TaPd2 (Immm): calculated and measured properties

Volume: calculated: optPBE-vdW 16.01 Å³/atom; GGA-PBE 15.89 Å³/atom; PET-MAD-S 1.6 (machine-learned potential) 15.49 Å³/atom; LDA 14.9 Å³/atom; r²SCAN 15.54 Å³/atom; r2SCAN+SOC 15.53 Å³/atom; HSE06 15.51 Å³/atom; PET-OMAD-S (machine-learned potential) 15.28 Å³/atom; r2SCAN+rVV10+SOC 15.38 Å³/atom; rev-vdW-DF2 15.68 Å³/atom; SCAN+rVV10 15.22 Å³/atom; OFR2 15.32 Å³/atom; SevenNet-l3i5 (machine-learned potential) 15.98 Å³/atom; GGA-PBEsol 15.27 Å³/atom | measured: 15.36 Å³/atom (diffraction)